First-principles data

Crystal; Space group; System; Functional; Remark; Result; measured
C54 RuAl2; -; -1.5% uniaxial strain along [010]; LDA; -; lowest optical phonon at the zone centre (negative if imaginary) 133.0 cm⁻¹; -
ScIrPdIn; I-4m2; -; r²SCAN; -; lowest optical phonon at the zone centre (negative if imaginary) 105.5 cm⁻¹; -
Cu2ZnTiS2Se2; No. 42; -; HSE06; -; formation energy -0.82 eV/atom; -
La2Ni3Ge; P-6m2; -0.5% biaxial strain in the (0001) plane; MACE-MPA-0 (machine-learned potential); without LO-TO splitting; highest zone-center phonon 220 cm-1; -
MoCo2; No. 227; -; EAM (force field); -; bulk modulus 176 GPa; -
CaCu; Cmcm; on the lattice of SrCu; r²SCAN; -; "density of states within about 0.2 eV of the Fermi level 0.544 states/eV per atom; mean Fermi velocity 5.650 10⁵ m/s; Drude plasma energy (mean over directions) 4.769 eV; resistivity times mean free path, ρλ (mean over directions) 15.40 10⁻¹⁶ Ω m²"; -
MgZnAl; No. 74; -; PET-OMAD-S (machine-learned potential); -; volume 17.1 Å³/atom; -
ilmenite-type ZnSiO3; -; -0.75% uniaxial strain along [1-100]; HSE06; -; volume 8.9 Å³/atom; unstrained ZnSiO3 (C2/c): volume = 11.05 Å³/atom (diffraction)
AlBN2; No. 156; at 2 GPa; HSE06; -; calculated smallest direct gap 6.639 eV; -
AlAsO4; No. 63; -; LDA; -; volume 10.1 Å³/atom; AlAsO4 (P3121): volume = 13.66 Å³/atom (diffraction)
MnCo4Ga3; R-3m; -3.6% biaxial strain in the (0001) plane; HISS; doubtful; "energy relative to the unstrained cell 25.16 meV/atom; mean in-plane stress, positive in tension -9.096 GPa"; -
ScAu2Ga4; No. 166; -; HSE06; -; density of states within about 0.2 eV of the Fermi level 0.232 states/eV per atom; -
MoVB4; Immm; -; PBEsol; without LO-TO splitting; highest zone-center phonon 889 cm-1; -
TiRhAg2Al8; No. 89; -; HSE12s; -; density of states within about 0.4 eV of the Fermi level 0.358 states/eV per atom; -
TaWMo4; Cmmm; -; PBEsol+DMFT; -; "largest lasting moment of a d shell in the paramagnet 0.000 μB; largest instantaneous moment of a d shell 1.730 μB; mass enhancement of the quasiparticles 1.059"; -
Ti2NbV2Fe; C2/m; -; HSE06; doubtful: the average over energy may be far from the value at the Fermi level itself, and can even change the other way; density of states within about 0.2 eV of the Fermi level 0.460 states/eV per atom; -
BeCu2SiS4; No. 121; -; HSE03; -; calculated band gap 2.50 eV; -
NbWTiC3; No. 156; -; HSE06; -; "density of states within about 0.2 eV of the Fermi level 0.316 states/eV per atom; shear modulus (Hill average) 71.83 GPa; Young's modulus (Hill average) 194.8 GPa; elastic constant C11 317.9 GPa; elastic constant C12 181.1 GPa; elastic constant C13 172.1 GPa"; -
ordered Fe3Sn0.5Ge0.5; No. 123; -; PBEsol; -; volume 12.3 Å³/atom; -
fluorite-type PtAl2; Fm-3m; +2.4% uniaxial strain along [111], other dimensions held; r²SCAN; without LO-TO splitting; highest zone-center phonon 284 cm-1; -
TiPtPd2; No. 63; -; r²SCAN; -; calculated band gap 0.00 eV; -
FrInTe2; No. 194; -; SCAN; doubtful; electron effective mass 0.31 m_e; -
Zr2Co2Ag; Immm; +0.75% biaxial strain in the (001) plane; PBEsol+DMFT; -; "largest lasting moment of a d shell in the paramagnet 0.242 μB; largest instantaneous moment of a d shell 1.456 μB; mass enhancement of the quasiparticles 1.293"; -
YCuSnS3; No. 11; -; HSE06; -; lowest optical phonon at the zone centre (negative if imaginary) 51.86 cm⁻¹; -
ordered ZnS0.25Se0.75; No. 115; -; r²SCAN; without LO-TO splitting; highest zone-center phonon 301 cm-1; -
CuAt; No. 216; -; LAK; -; formation energy -0.35 eV/atom; -
Cd2SnTe2Se2; No. 3; at 6 GPa; PET-OMat-S (machine-learned potential); without LO-TO splitting; highest zone-center phonon 214 cm-1; -
BaPb2Te3; No. 164; on the lattice of BaSn2Te3; r²SCAN; without LO-TO splitting; highest zone-center phonon 129 cm-1; -
V2W; No. 139; -; rMS-RPBEl; -; "density of states within about 0.2 eV of the Fermi level 1.208 states/eV per atom; mean Fermi velocity 4.118 10⁵ m/s"; -
Ga5N3O3; Pmm2; -; MS0; -; volume 12.3 Å³/atom; -
Ga2AlB2Sb5; Cm; -; r²SCAN; -; mean distance from the Sb site to its first shell of neighbours 2.471 Å; -
BiTeF; No. 156; +1.6% uniaxial strain along [11-20]; SevenNet-0+D3(BJ) (machine-learned potential); doubtful: it relaxed to a cell whose proportions differ from the given one's by over 8%; "energy relative to the unstrained cell 0.538 meV/atom; uniaxial stress, positive in tension 0.435 GPa"; -